Crystal & Space group & Theory & Remark & net spin moment [μB per atom] & experiment \\
\hline
Mn2Lu2O7 & Fd-3m, no. 227 & HSE06 & - & 0.55 & saturation moment per atom = 0.4727 μB (powder, 5 K, magnetization versus field) \\
AsS2 & C2/m, no. 12 & r2SCAN+rVV10 & - & 0.00 & - \\
Na2NiO3 & C2/m & r2SCAN & - & 0.00 & - \\
MgCd3Te4 & I-42m & r2SCAN+rVV10 & - & 0.00 & - \\
InYBa2Te5 & Cmc21, no. 36 & r2SCAN+rVV10 & - & 0.00 & - \\
Sc7NbB16 & P6/mmm & r2SCAN & - & 0.00 & - \\
TiVGaN & P63mc & r2SCAN & - & 0.00 & - \\
AlFeNa2Si4O12 & C2, no. 5 & r2SCAN+U & - & 0.00 & - \\
AlCa2O3Br & P4/nmm, no. 129 & HSE06 & - & 0.00 & - \\
Zr4CaSe8 & R-3m, no. 166 & r2SCAN & - & 0.00 & - \\
Sn3PtBa & I4mm, no. 107 & r2SCAN+rVV10 & - & 0.00 & - \\
SnSrO2 & Pmmn, no. 59 & HSE06+D3 & - & 0.00 & - \\
Sr4GeAs4 & P-43n, no. 218 & r2SCAN+rVV10 & - & 0.00 & - \\
CdAg2SiSeS3 & Pmn21, no. 31 & r2SCAN+rVV10 & - & 0.00 & - \\
Cu8Al7TiO16 & R-3m & B3LYP & the magnetic order is undecided & 0.00 & - \\
AgLi2F4 & C2/c, no. 15 & r2SCAN & - & 0.00 & - \\